Q: What does r2SCAN give for the (100) face of Zr$_5$GaSn$_2$ (space group I4/mcm) (slab thickness = 11.1 Å)?
A: The density of states within about 0.2 eV of the Fermi level is 1.014 states/eV per atom.

Task: estimate the HISS result for the (001) face of Hf$_3$TiIn (space group Cmcm) (slab thickness = 8.7 Å).
Answer: work function 4.04 eV

Task: estimate the MS-B86bl result for substitutional Co on the Ni site in U$_2$Ni$_2$Sn (space group P4/mbm) (doped with 25% cobalt).
Answer: density of states within about 0.4 eV of the Fermi level 1.803 states/eV per atom, spin polarisation near the Fermi level 22.78 %, net spin moment of the cell 2.237 μB and largest spin moment on one atom 0.610 μB

Task: estimate the MS0 result for the (100) surface of UIrSi3 (space group I4mm) (6.2 Å film).
Answer: calculated band gap 0.00 eV
When bulk UIrSi3 (I4mm) is measured, the band gap is 0 eV (a metal, no gap).

Task: estimate the HSE06 result for a neutral F vacancy in CsClF2 (space group R-3m) (32-atom cell).
Answer: calculated widest gap near the Fermi level 3.356 eV, calculated gap between filled and empty levels 3.356 eV, net spin moment of the cell 1 μB and largest spin moment on one atom 0.473 μB

Q: What does HSE06 give for substitutional In on the Pb site in Cs$_2$PbTe$_2$ (space group C2/c) (1-in-6 replacement)?
A: The calculated widest gap near the Fermi level is 0.826 eV, the calculated gap between filled and empty levels is 0.579 eV, the net spin moment of the cell is 1 μB and the largest spin moment on one atom is 0.212 μB.

Q: What does rev-vdW-DF2 give for substitutional Ga on the Ge site (next to 2 Se and 1 Te) in ordered GeS$_{0.25}$Se$_{0.5}$Te$_{0.25}$ (space group Pm) (doped with 12.5% gallium)?
A: The mean distance from the doped site to its 3 nearest neighbours is 2.826 Å and the change in volume per atom is -1.741 %.

Q: What does PBEsol give for Pd6CuAg3Sb2 (space group Cm)?
A: The density is 11.11 g/cm³, the mean distance to the nearest neighbour is 2.717 Å, the lattice constant a is 8.281 Å, the lattice constant b is 7.591 Å, the lattice constant c is 6.374 Å and the β of the conventional cell is 108.8 °.